Calculated properties

Compound, Symmetry, System, Theory, Remark, Volume per atom [Å³ per atom], observed
CrZrCN, "R3m, #160", -0.5% (0001) biaxial strain, r2SCAN+rVV10, not the ground state; doubtful, 10.8, -
Ba₂TiNbO₆, "Fm-3m, #225", -, GGA-PBE, -, 13.6, -
Al2Se3, P61, at 2 GPa, DFT-LDA, -, 22.3, Al2Se3 (Cc) at ambient pressure: volume 24.63 Å³/atom (diffraction)
Hf₂TiIrSi₄, "Pm, #6", uniaxially strained by -1.5% along [010], r2SCAN meta-GGA, -, 15.5, -
ordered Zr₀.₇₅Ti₀.₂₅O₂, "Amm2, #38", 4 GPa, rigid-ion Morse (force field), doubtful, 10.6, -
RuCoNi₂Si₈, "P2/m, #10", -, PET-OMat-S (machine-learned potential), -, 13.7, -
Ti₄CrFe₂Ir, "R3m, #160", -, SevenNet-0 (machine-learned potential), -, 13.7, -
Ru2CuNi, Pmmm, -1.5% biaxial strain in the (001) plane, GGA-PBEsol, -, 12.1, -